First-principles data

LiRbGeF6 (#149) by PBEsol → theoretical electronic band gap 6.2 eV
VSeSN3Cl2 (#2) by rev-vdW-DF2 → theoretical electronic band gap 0.7 eV
Fe4Pt3Ni (C2/m) by PBEsol+DMFT → theoretical electronic band gap 0.0 eV
MoNbW6Ta2 (#38) by HSEsol → theoretical electronic band gap 0.0 eV
Te2PtS6 (#12) by HSE06+D3 → theoretical electronic band gap 1.4 eV
MnNi3Fe4 (#47) by HSE06 (remark: doubtful: it relaxed to a cell whose proportions differ from the given one's by over 8%) → theoretical electronic band gap 0.0 eV
BiSe2 (#12), -0.75% biaxial strain in the (001) plane by r2SCAN+D3(BJ) → theoretical electronic band gap 0.9 eV
Ru8Ir (#139) by GAM → theoretical electronic band gap 0.0 eV
Ag4CuIn5 (P3m1) by r²SCAN → theoretical electronic band gap 0.0 eV
InSeS (#12) by DD-RSH-CAM → theoretical electronic band gap 1.5 eV
Cs3KRb2Se6 (Imm2), on the lattice of Cs3KRb2S6 by B1WC → theoretical electronic band gap 2.4 eV
AsTe (Fm-3m), +0.5% uniaxial strain along [001] by LDA → theoretical electronic band gap 0.0 eV
MgAgAs-type PtTiGe, +2.4% shear strain between [001] and [110] by MS2 → theoretical electronic band gap 1.0 eV
PtMnSe4 (#12) by rMGGAC → theoretical electronic band gap 0.0 eV
SnCuNiPd (#47), +1.2% shear strain between [001] and [010] by HSE06 → theoretical electronic band gap 0.0 eV
SnCo4Nb8Sb3 (#8), on the lattice of Hf8Co4SnSb3 by HSE06 → theoretical electronic band gap 0.0 eV
Sb4Te3 (#166) by rev-vdW-DF2 → theoretical electronic band gap 0.0 eV
Ga2CuTe4 (#39) by PBEsol → theoretical electronic band gap 0.0 eV
CuNiCo (#129) by revTPSS → theoretical electronic band gap 0.0 eV
Ga3AlS4Br4 (#8), on the lattice of AlGa3S4I4 by evGW@r2SCAN → theoretical electronic band gap 5.3 eV
C2F6Br5SeTa (#36) by HSE06+D3(BJ) → theoretical electronic band gap 3.2 eV
GaNbO2 (#166) by r²SCAN → theoretical electronic band gap 0.0 eV
N (#194), +2% biaxial strain in the (0001) plane, other dimensions held by rev-vdW-DF2 → theoretical electronic band gap 7.0 eV; vs measured: N2 (Pa-3): optical gap = 8.5 eV (film, 6 K, VUV absorption)
MgCd4STe4 (#8) by vdW-DF → theoretical electronic band gap 0.7 eV
GaCuAs2Se6 (#163) by LDA → theoretical electronic band gap 0.0 eV
PtCo3Fe3Mn (#99) by HSE06 (remark: not the ground state; doubtful: it relaxed to a cell whose proportions differ from the given one's by over 8%) → theoretical electronic band gap 0.0 eV
BrI (Cmcm) by HSE06+D3 → theoretical electronic band gap 2.2 eV
CO2-III (Cmce) by LDA → theoretical electronic band gap 6.3 eV
Mo3NP (#63), on the lattice of Cr3NP by HSE06 → theoretical electronic band gap 0.0 eV
Pt3Ni5Ge3Si5 (Cm), at 3 GPa by HSE06 → theoretical electronic band gap 0.0 eV
ZnAg3 (#221) by HSE06 → theoretical electronic band gap 0.0 eV
FeTa2Si2 (#127), at 2 GPa by PBEsol → theoretical electronic band gap 0.0 eV